Simulation summary

According to G0W0@r2SCAN, Cs2Se3 (Cmc21, No. 36) has a lowest direct Eg^QP (G0W0 from r2SCAN) of 2.34 eV and an energy difference between the lowest direct and fundamental quasiparticle gaps (G₀W₀, r²SCAN starting point) of 0.06 eV.
At the G0W0@r2SCAN level, CaH(NH2) (I41md, No. 109) shows a lowest direct Eg^QP (G0W0 from r2SCAN) of 6.97 eV and an energy difference between the lowest direct and fundamental quasiparticle gaps (G₀W₀, r²SCAN starting point) of 0.00 eV.
At the G0W0@r2SCAN level, LiBO2 (P21) (start: r²SCAN) shows a lowest direct Eg^QP (G0W0 from r2SCAN) of 8.92 eV and an energy difference between the lowest direct and fundamental quasiparticle gaps (G₀W₀, r²SCAN starting point) of 0.00 eV. In experiments on LiBO2 (P21/c), the optical gap is 7.56 eV (vacuum-UV transmission cutoff).
At the G0W0@r2SCAN level, AgNO2 (Imm2, No. 44) (start: r²SCAN) shows a lowest direct Eg^QP (G0W0 from r2SCAN) of 4.07 eV and an energy difference between the lowest direct and fundamental quasiparticle gaps (G₀W₀, r²SCAN starting point) of 0.51 eV.
At the G0W0@r2SCAN level, HgCl (P21/c, No. 14) (start: r²SCAN) shows a lowest direct Eg^QP (G0W0 from r2SCAN) of 4.30 eV and an energy difference between the lowest direct and fundamental quasiparticle gaps (G₀W₀, r²SCAN starting point) of 0.09 eV.
At the G0W0@r2SCAN level, Cs2ScInBr6 (Fm-3m, No. 225) (start: r²SCAN) shows a lowest direct Eg^QP (G0W0 from r2SCAN) of 4.14 eV and an energy difference between the lowest direct and fundamental quasiparticle gaps (G₀W₀, r²SCAN starting point) of 0.00 eV.
According to G0W0@r2SCAN, beta-Er2Si2O7 (remark: 4f levels left out) has a lowest direct Eg^QP (G0W0 from r2SCAN) of 7.72 eV and an energy difference between the lowest direct and fundamental quasiparticle gaps (G₀W₀, r²SCAN starting point) of 0.00 eV.
According to G0W0@r2SCAN, LuOCl (P63mc, No. 186) has a lowest direct Eg^QP (G0W0 from r2SCAN) of 7.21 eV and an energy difference between the lowest direct and fundamental quasiparticle gaps (G₀W₀, r²SCAN starting point) of 0.22 eV.
According to G0W0@r2SCAN, NaInS2 (R-3m, No. 166) (start: r²SCAN) has a lowest direct Eg^QP (G0W0 from r2SCAN) of 3.52 eV and an energy difference between the lowest direct and fundamental quasiparticle gaps (G₀W₀, r²SCAN starting point) of 0.24 eV.
At the G0W0@r2SCAN level, α-quartz-type BPO4 shows a lowest direct Eg^QP (G0W0 from r2SCAN) of 11.19 eV and an energy difference between the lowest direct and fundamental quasiparticle gaps (G₀W₀, r²SCAN starting point) of 0.14 eV.
According to G0W0@r2SCAN, ICl3 (P-1, No. 2) (start: r²SCAN) has a lowest direct Eg^QP (G0W0 from r2SCAN) of 3.80 eV and an energy difference between the lowest direct and fundamental quasiparticle gaps (G₀W₀, r²SCAN starting point) of 0.09 eV.
According to G0W0@r2SCAN, hexagonal Na3P (P63/mmc, No. 194) (start: r²SCAN) has a lowest direct Eg^QP (G0W0 from r2SCAN) of 1.57 eV and an energy difference between the lowest direct and fundamental quasiparticle gaps (G₀W₀, r²SCAN starting point) of 0.00 eV.
At the G0W0@r2SCAN level, LiAlS2 (Pna21, No. 33) (start: r²SCAN) shows a lowest direct Eg^QP (G0W0 from r2SCAN) of 6.34 eV and an energy difference between the lowest direct and fundamental quasiparticle gaps (G₀W₀, r²SCAN starting point) of 0.02 eV.
At the G0W0@r2SCAN level, matlockite-type BiOI (start: r²SCAN) shows a lowest direct Eg^QP (G0W0 from r2SCAN) of 3.04 eV and an energy difference between the lowest direct and fundamental quasiparticle gaps (G₀W₀, r²SCAN starting point) of 0.27 eV. In experiments on BiOI (P4/nmm), the smallest direct gap is 1.94 eV (298 K, optical absorption).
According to G0W0@r2SCAN, SnI2F2 (Cmce) (start: r²SCAN) has a lowest direct Eg^QP (G0W0 from r2SCAN) of 2.38 eV and an energy difference between the lowest direct and fundamental quasiparticle gaps (G₀W₀, r²SCAN starting point) of 0.00 eV.
At the G0W0@r2SCAN level, NaAl(SO4)2 (C2/m, No. 12) shows a lowest direct Eg^QP (G0W0 from r2SCAN) of 9.94 eV and an energy difference between the lowest direct and fundamental quasiparticle gaps (G₀W₀, r²SCAN starting point) of 0.23 eV.
At the G0W0@r2SCAN level, CaAl2Si2-type BaCd2As2 (start: r²SCAN) shows a lowest direct Eg^QP (G0W0 from r2SCAN) of 1.01 eV and an energy difference between the lowest direct and fundamental quasiparticle gaps (G₀W₀, r²SCAN starting point) of 0.00 eV. As measured, it has a band gap of 0.73 eV (powder, photoluminescence).
According to G0W0@r2SCAN, Rb2LiYF6 (Fm-3m) (start: r²SCAN) has a lowest direct Eg^QP (G0W0 from r2SCAN) of 11.52 eV and an energy difference between the lowest direct and fundamental quasiparticle gaps (G₀W₀, r²SCAN starting point) of 0.00 eV.
At the G0W0@r2SCAN level, Ca2BeP2 (Ibam) (start: r²SCAN) shows a lowest direct Eg^QP (G0W0 from r2SCAN) of 2.20 eV and an energy difference between the lowest direct and fundamental quasiparticle gaps (G₀W₀, r²SCAN starting point) of 0.30 eV.
According to G0W0@r2SCAN, MgAlF5 (Immm, No. 71) (start: r²SCAN) has a lowest direct Eg^QP (G0W0 from r2SCAN) of 12.29 eV and an energy difference between the lowest direct and fundamental quasiparticle gaps (G₀W₀, r²SCAN starting point) of 0.00 eV.
According to G0W0@r2SCAN, Sr2GaNbO6 (I4/m, No. 87) has a lowest direct Eg^QP (G0W0 from r2SCAN) of 5.46 eV and an energy difference between the lowest direct and fundamental quasiparticle gaps (G₀W₀, r²SCAN starting point) of 0.00 eV. When Sr2GaNbO6 (I4/m) is measured, the band gap is 3.8 eV (powder, diffuse reflectance).
At the G0W0@r2SCAN level, BaSi2O5 (Pnma, No. 62) (start: r²SCAN) shows a lowest direct Eg^QP (G0W0 from r2SCAN) of 8.16 eV and an energy difference between the lowest direct and fundamental quasiparticle gaps (G₀W₀, r²SCAN starting point) of 0.17 eV.
According to G0W0@r2SCAN, KScGeS4 (P21, No. 4) has a lowest direct Eg^QP (G0W0 from r2SCAN) of 3.85 eV and an energy difference between the lowest direct and fundamental quasiparticle gaps (G₀W₀, r²SCAN starting point) of 0.10 eV.
At the G0W0@r2SCAN level, In2Se3 (R3m, No. 160) shows a lowest direct Eg^QP (G0W0 from r2SCAN) of 1.64 eV and an energy difference between the lowest direct and fundamental quasiparticle gaps (G₀W₀, r²SCAN starting point) of 0.12 eV. Experimentally, it has a band gap of 1.4 eV (alpha, layered rhombohedral (3R), photoluminescence).
At the G0W0@r2SCAN level, Ba2Pb (Pnma, No. 62) (start: r²SCAN) shows a lowest direct Eg^QP (G0W0 from r2SCAN) of 0.43 eV and an energy difference between the lowest direct and fundamental quasiparticle gaps (G₀W₀, r²SCAN starting point) of 0.00 eV.
At the G0W0@r2SCAN level, Ba2NiH6 (Cmce, No. 64) (start: r²SCAN) shows a lowest direct Eg^QP (G0W0 from r2SCAN) of 1.83 eV and an energy difference between the lowest direct and fundamental quasiparticle gaps (G₀W₀, r²SCAN starting point) of 0.00 eV.
At the G0W0@r2SCAN level, Sr2LuNbO6 (P21/c) shows a lowest direct Eg^QP (G0W0 from r2SCAN) of 5.42 eV and an energy difference between the lowest direct and fundamental quasiparticle gaps (G₀W₀, r²SCAN starting point) of 0.11 eV.
At the G0W0@r2SCAN level, TaOF3 (P21) (start: r²SCAN) shows a lowest direct Eg^QP (G0W0 from r2SCAN) of 7.38 eV and an energy difference between the lowest direct and fundamental quasiparticle gaps (G₀W₀, r²SCAN starting point) of 0.11 eV.
According to G0W0@r2SCAN, Na2MgC4 (P-4m2, No. 115) (start: r²SCAN) has a lowest direct Eg^QP (G0W0 from r2SCAN) of 7.03 eV and an energy difference between the lowest direct and fundamental quasiparticle gaps (G₀W₀, r²SCAN starting point) of 0.06 eV.
According to G0W0@r2SCAN, Li7N2Br (R-3m, No. 166) (start: r²SCAN) has a lowest direct Eg^QP (G0W0 from r2SCAN) of 2.99 eV and an energy difference between the lowest direct and fundamental quasiparticle gaps (G₀W₀, r²SCAN starting point) of 0.06 eV.
At the G0W0@r2SCAN level, KBaBr3 (R-3, No. 148) shows a lowest direct Eg^QP (G0W0 from r2SCAN) of 7.34 eV and an energy difference between the lowest direct and fundamental quasiparticle gaps (G₀W₀, r²SCAN starting point) of 0.00 eV.
At the G0W0@r2SCAN level, LiBePO4 (Pna21, No. 33) shows a lowest direct Eg^QP (G0W0 from r2SCAN) of 10.02 eV and an energy difference between the lowest direct and fundamental quasiparticle gaps (G₀W₀, r²SCAN starting point) of 0.08 eV.